As measured, MgBi2O6 (P42/mnm) has an optical gap of 1.8 eV (at an unstated temperature, on a degenerate n-type polycrystal). Within PBE0-1/3, MgBi2O6 (space group P42/mnm) (+1% uniaxial strain along [001]) is found to have a calculated minimum direct band gap of 2.324 eV.

Within GGA-PBEsol, SrMgLa2 (space group Fm-3m) is found to have a compression modulus of 27 GPa.

Within r²SCAN+SOC, ordered ScAgAl0.5In0.5 (space group Pm) is found to have an average volume per atom of 19.8 Å3/atom.

ordered Cd0.5Hg0.5Se0.5Te0.5 (space group Pm) (+1.6% uniaxial strain along [001]) was studied in Stillinger-Weber (force field) (remark: without LO-TO splitting), where its highest Γ-point phonon frequency equals 232 cm-1.

Within GGA-PBEsol, Mo2RuNi (space group P4/mmm) (remark: without LO-TO splitting) is found to have a highest Γ-point phonon frequency of 240 cm-1.

Within GGA-PBEsol, MnCoPtNi (space group Pmmm) is found to have a DOS near E_F (about ±0.2 eV) of 1.137 states/eV per atom, a ⟨v_F⟩ of 2.651 10⁵ m/s, a spin polarization around the Fermi energy of 33.46 %, an isotropic shear modulus μ (Hill approximation) of 124.4 GPa, a Young's modulus (Voigt–Reuss–Hill average) of 315.9 GPa and a maximum local spin moment of 2.867 μ_B.

SrMgScPt2 (space group F222) was studied in r²SCAN, where its average volume per atom equals 22.4 Å3/atom.

Hf2V3Co (space group R-3m) (+2% uniaxial strain along [11-20]) was studied in HSE, where its average volume per atom equals 15.5 Å3/atom.

Within r²SCAN, Mg3Ti2 (space group R-3m) (on the lattice of Mg3Hf2) is found to have a frequency of the lowest Γ-point optical mode (negative values denote imaginary frequencies) of 63.78 cm-1.

Within HSE06+D3(BJ), SbGaTe3 (space group P21/m) is found to have a compression modulus of 39 GPa.

Within GGA-PBEsol, ordered Ba0.25Ca0.75S (space group P4/mmm) (at 2 GPa) is found to have an average volume per atom of 24.3 Å3/atom.

La2OS2 (space group P4/nmm) was studied in r²SCAN+D3(BJ), where its average volume per atom equals 24.0 Å3/atom.